First-principles data

Formula  Space group  System  Functional  Cell volume per atom [Å3/atom]  experimental value
Co2Fe2NiPt  P6mm  (1+1) SL  EAM (force field)  11.4  -
CoIr4Ni2Pt  P-4m2  (2+2) SL  PET-OMat-S (machine-learned potential)  13.3  -
wurtzite mercuric telluride  -  -  Stillinger-Weber (force field)  33.7  HgTe (F-43m): volume 33.70 Å³/atom (diffraction)
Fe3AlSiGe  P4/mmm  1 + 1 superlattice  PBEsol  11.1  -
La2MgPb  Fm-3m  -  PET-MAD-S 1.6 (machine-learned potential)  31.8  -
GaInS2Sc4  P-3m1  (2+2) SL  r2SCAN  20.2  -
AsSbSiZn  C2  (3+3) SL  r2SCAN  24.4  -
GaLaTe2  Pmn21  -  TPSS  29.6  -